DFT results

Crystal; Space group; System; Functional; Remark; Result; experimental value
Co; No. 225; -; WC; -; "density of states within about 0.4 eV of the Fermi level 1.070 states/eV per atom; spin polarisation near the Fermi level -68.49 %; largest spin moment on one atom 1.691 μB; Drude plasma energy (mean over directions) 7.365 eV; resistivity times mean free path, ρλ (mean over directions) 4.572 10⁻¹⁶ Ω m²"; "Co (P63/mmc): plasma energy 3.97 eV (Drude fit by eye to infrared optical constants), product of resistivity and mean free path 12.2 10⁻¹⁶ Ω m² (film, by Fuchs' model, Fuchs-Sondheimer fit of resistivity against thickness); Co (cubic close-packed (fcc), nanocrystalline, Fm-3m): ordered moment 1.8 μB (film, 21.6 nm, for Co, 300 K, SQUID magnetometry)"
MoSi4Ti; No. 13; neutral Ti monovacancy (V_Ti), 24-atom supercell; r2SCAN; -; density of states within about 0.4 eV of the Fermi level 0.339 states/eV per atom; -
Co2FeNi; No. 65; -; r2SCAN; -; "density of states within about 0.4 eV of the Fermi level 0.824 states/eV per atom; spin polarisation near the Fermi level -69.33 %; largest spin moment on one atom 2.871 μB"; -
ordered Si0.5Ge0.375Sn0.125; No. 156; neutral Ge monovacancy (V_Ge) (site 2 of 3), 32-atom supercell; GFN1-xTB (tight binding); -; density of states within about 0.4 eV of the Fermi level 0.269 states/eV per atom; -
trigonal IrTe2; -; -; LDA; -; density of states within about 0.4 eV of the Fermi level 0.536 states/eV per atom; -
WTiO4; P21/c; -; PBE; -; density of states within about 0.4 eV of the Fermi level 0.531 states/eV per atom; -
NbWS2Se2; P-6m2; -; GFN1-xTB (tight binding); -; density of states within about 0.4 eV of the Fermi level 0.578 states/eV per atom; -
SSeTlYb; No. 160; neutral Yb antisite on the Tl site (Yb_Tl), 28-atom supercell; PBEsol; -; density of states within about 0.4 eV of the Fermi level 1.316 states/eV per atom; -
PtPdSi2; Pmc21; Bi substituting for Si (next to 4 Pd, 2 Pt and 2 Si), 1 in 16; rev-vdW-DF2; -; density of states within about 0.4 eV of the Fermi level 0.276 states/eV per atom; -
CoSe; No. 164; Cu replacing Co (Cu_Co), 1/18 substitution; PBEsol; -; "density of states within about 0.4 eV of the Fermi level 0.878 states/eV per atom; spin polarisation near the Fermi level -1.15 %; net spin moment of the cell 1.37 μB; largest spin moment on one atom 0.480 μB"; -
S2SnTa; No. 194; neutral Ta monovacancy (V_Ta), 32-atom supercell; PBE; -; density of states within about 0.4 eV of the Fermi level 0.398 states/eV per atom; -
hexagonal GeSb2Te4; R-3m; neutral Sb-on-Te antisite (next to 3 Ge and 3 Te), 28-atom cell; PBE; -; density of states within about 0.4 eV of the Fermi level 0.472 states/eV per atom; -
ordered TaAs0.5P0.5; No. 44; -; PBE; doubtful: the average over energy may be far from the value at the Fermi level itself, and can even change the other way; density of states within about 0.4 eV of the Fermi level 0.205 states/eV per atom; -
B1 CdSe; -; neutral H in an interstitial position (H_i), 32-atom supercell; PBE; -; density of states within about 0.4 eV of the Fermi level 0.075 states/eV per atom; -
B2 AlIr; No. 221; neutral Al antisite on the Ir site (Al_Ir), 32-atom supercell; LAK; doubtful; density of states within about 0.4 eV of the Fermi level 0.203 states/eV per atom; -
Si5C4Ge; Cm; neutral Ge-on-C antisite (site 3 of 4), 30-atom cell; rev-vdW-DF2; doubtful; density of states within about 0.4 eV of the Fermi level 0.096 states/eV per atom; -
PtTl2; I4/mcm; neutral Tl-on-Pt antisite, 24-atom cell; r2SCAN; -; density of states within about 0.4 eV of the Fermi level 0.439 states/eV per atom; -
ordered W0.5Mo0.5N; No. 156; Ta replacing Mo (Ta_Mo) (site 1 of 2), 25% Ta-doped; PBEsol; -; density of states within about 0.4 eV of the Fermi level 0.339 states/eV per atom; -
HfN6Ti2Zr3; No. 38; O replacing N (O_N) (site 5 of 6), 8.33% O-doped; PBE; -; density of states within about 0.4 eV of the Fermi level 0.387 states/eV per atom; -
Al3Th; No. 194; neutral C in an interstitial position (C_i), 24-atom supercell; PBEsol; -; density of states within about 0.4 eV of the Fermi level 0.490 states/eV per atom; -
La4PbSn2; No. 122; -; WC; -; "density of states within about 0.4 eV of the Fermi level 0.702 states/eV per atom; energy of mixing from La4Pb3 and La4Sn3 in the I-43d structure -0.028 meV/atom"; -
AgInLi2; No. 216; -; LDA; -; density of states within about 0.4 eV of the Fermi level 0.334 states/eV per atom; -
PdPtTe2; No. 47; -; r2SCAN; -; density of states within about 0.4 eV of the Fermi level 0.173 states/eV per atom; -
HfTiN2; P-3m1; C substituting for N, 12.5% C; r2SCAN; -; density of states within about 0.4 eV of the Fermi level 0.298 states/eV per atom; -
PdPtSe2Te2; No. 6; neutral Te antisite on the Pd site (Te_Pd), 24-atom supercell; PBE; -; density of states within about 0.4 eV of the Fermi level 0.406 states/eV per atom; -
fcc Au; -; -; PBE; doubtful; density of states within about 0.4 eV of the Fermi level 0.255 states/eV per atom; -
GaIn2La3Pt3; No. 38; -; TPSS; -; density of states within about 0.4 eV of the Fermi level 0.643 states/eV per atom; -
Cu7Zn; No. 10; neutral Zn monovacancy (V_Zn), 32-atom supercell; PBEsol; -; density of states within about 0.4 eV of the Fermi level 0.313 states/eV per atom; -
IrO2; No. 136; -; vdW-DF-cx; -; density of states within about 0.4 eV of the Fermi level 0.472 states/eV per atom; -
BaCuP; P63/mmc; Ge substituting for P, 1 in 8; PBE; -; density of states within about 0.4 eV of the Fermi level 0.278 states/eV per atom; -
Al4IrNiPt2; No. 25; Cd replacing Al (Cd_Al) (next to 6 Al, 2 Ir and 6 Pt), 12.5% Cd-doped; WC; -; density of states within about 0.4 eV of the Fermi level 0.354 states/eV per atom; -
HgIn; No. 166; Si replacing In (Si_In), 6.25% Si doping, +2.4% biaxial strain in the (0001) plane; AM05; -; density of states within about 0.4 eV of the Fermi level 0.426 states/eV per atom; -